r²SCAN+U predicts that cubic tricobalt tetraoxide (No. 227) (remark: without LO-TO splitting) has a maximum zone-center phonon frequency (no LO-TO splitting) of 711 1/cm. In the lab, it shows a highest zone-centre phonon of 694 cm⁻¹ (spinel, powder, Raman spectroscopy).